First-principles data

compound  space group  system  method  remark  result  expt.
intermetallic MnFe2  C2/m  +2.4% strain applied along the [001] axis  MACE-MPA-0 (machine-learned potential)  -  volume per atom 10.8 Å3/atom  -
rutile hafnium oxide  -  -  PBEsol  -  lowest zone-center optical phonon frequency (negative if imaginary) 96.33 cm⁻¹; average high-frequency dielectric constant 4.724  HfO2 (phase not stated): electronic permittivity = 4 (refractive index squared)
intermetallic Ti2TaNi6Pt3  Pmm2  -  LDA  -  DOS within ~0.4 eV of EF 0.574 states/eV per atom  -
ScInGa2O6 (scandium indium gallium oxide)  R3  -  PBE  -  effective mass of electrons 0.29 m₀  -
Y2GaAlAs4 (yttrium gallium aluminum arsenide)  Cm  -  PBEsol  -  ρ 4.281 g/cm^3; nearest-neighbor distance averaged over all atoms 2.538 Å; lattice parameter a 16.05 Å; b 4.226 Å; lattice parameter c 7.303 Å; angle between the a and c axes of the conventional cell 116.0 °  -
LuBa2Cu3O6 (lutetium barium copper oxide)  P4/mmm  -  r2SCAN  -  volume per atom 14.5 Å3/atom  volume = 14.55 Å³/atom (diffraction)
ScCuOTe  Pmm2  -  PBEsol  -  longest center-to-vertex distance in the Te coordination polyhedron 2.526 Å  -
SnPtSe4  -  sheet, -1% biaxial strain in its plane  PBEsol  without LO-TO splitting  highest-frequency Γ mode without LO–TO splitting 240 cm⁻¹  -
SrSc2SnO6 (strontium scandium tin oxide)  R32  -  r²SCANh  -  computed energy band gap 2.48 eV  -
Nb2SSeTe2  P3m1  -  LDA  -  DOS within ~0.2 eV of EF 1.157 states/eV per atom  -
YScTa2O8 (yttrium scandium tantalum oxide)  P2  (001) biaxial strain, ε∥ = +1.6%, ε⊥ = 0  PBEsol  -  computed energy band gap 4.05 eV  -
SnGeN2  R-3m  -  PBE  -  DOS within ~0.2 eV of EF 0.282 states/eV per atom; mean Fermi velocity ⟨vF⟩ 5.004 10⁵ m/s; elastic stiffness constant C11 214.1 GPa; elastic stiffness constant C12 91.53 GPa; elastic stiffness constant C13 75.40 GPa; elastic stiffness constant C33 239.2 GPa  -
Na2H3CO4F  P21/m  +2% biaxial strain in the (010) plane, other dimensions held  r2SCAN  -  effective mass of electrons 0.58 m₀  -
PbSi2C2Sn  P3m1  -  PBEsol  -  formation energy 0.45 eV atom⁻¹  -
Ba2FeTaO6 (barium iron tantalate)  P4/mmm  -  LAK  not the ground state  magnetic moment 0.49 μB/atom  -
MoSSe  -  atomically thin sheet, uniaxially strained by +3.6% along a shortest lattice vector  PBE+rVV10L  doubtful  ionisation energy 5.27 eV  -